At the r²SCAN+rVV10 level, Tl2CdSnSe4 (space group I-42m, No. 121) shows a V/N of 28 Å3/atom.
In experiments on PdSe2 (Pbca), the volume is 21.20 Å³/atom (diffraction). According to DFT (PBEsol), 1T-palladium diselenide (space group P-3m1, No. 164) has a V/N of 19 Å3/atom.